Computed values

| Compound | Symmetry | Method | Remark | Formation energy from the elements [eV/atom] | measured |
|---|---|---|---|---|---|
| rhombohedral ordered W0.5Mo0.5Te2 | No. 160 | DFT-LDA | - | -0.19 | - |
| Cs5CuO2Te | P4/mmm | GGA-PBEsol | - | -1.07 | - |
| BaHOBr | P63mc | SevenNet-l3i5 (machine-learned potential) | - | -2.05 | - |
| CsInRuH6 | P312 | RPA@r²SCAN | doubtful: it includes the strain energy of another functional's geometry | -0.09 | - |
| monoclinic Ag2Cd2I5Cl | No. 8 | r2SCAN meta-GGA | - | -0.74 | - |
| monoclinic MnHgCl2 | No. 12 | GGA-PBEsol | - | -0.73 | - |
| ScPdSi | P-6m2 | PET-OMAD-S (machine-learned potential) | - | -1.01 | - |
| monoclinic YTaO4 | No. 12 | r²SCAN+D3(BJ)-ATM | - | -3.48 | YTaO4 (M' monoclinic, P2/c): formation enthalpy -2067 kJ/mol (powder, 298 K, oxide melt solution calorimetry with literature oxide enthalpies) |
| SrCuSn3 | I4mm | vdW-DF-C09 | - | -0.38 | - |
| tetragonal TiPtAl2 | No. 123 | GGA-PBEsol | - | -0.79 | - |
| Sn3PbGe8 | Cm | MACE-MPA-0 (machine-learned potential) | - | 0.09 | - |
| monoclinic ZnTa2O6 | No. 5 | WC | - | -2.70 | - |
| rhombohedral MnHgSe2 | No. 166 | r2SCAN meta-GGA | - | -0.51 | - |
| orthorhombic ordered Al0.8Ga0.2As | No. 44 | optB88-vdW | doubtful: it includes the strain energy of another functional's geometry | -0.55 | - |
| triclinic Sr2TlInBrCl5 | No. 1 | r2SCAN meta-GGA | - | -2.07 | - |
| NiCo2In3 | P4/mmm | r2SCAN meta-GGA | doubtful | 0.07 | - |
| cubic YAuAgMg | No. 216 | revTPSS | - | -0.52 | - |
| LaBiGa2O6 | R3 | r²SCAN+D3(BJ)-ATM | - | -2.34 | - |
| tetragonal Na2LiPO4 | No. 121 | RPA@r²SCAN | - | -2.40 | - |
| trigonal ordered HfSe1.5Te0.5 | No. 156 | HSE06+D3(BJ) | - | -1.39 | - |
| cubic Cs3TaS4 | No. 217 | r2SCAN meta-GGA | - | -1.50 | - |
| hexagonal NaClF2 | No. 194 | GAM | - | -1.61 | - |
| orthorhombic PtCoGeSi | No. 31 | HSE06 hybrid DFT | - | -0.44 | - |
| trigonal SrMgAg2In2 | No. 164 | r2SCAN meta-GGA | - | -0.32 | - |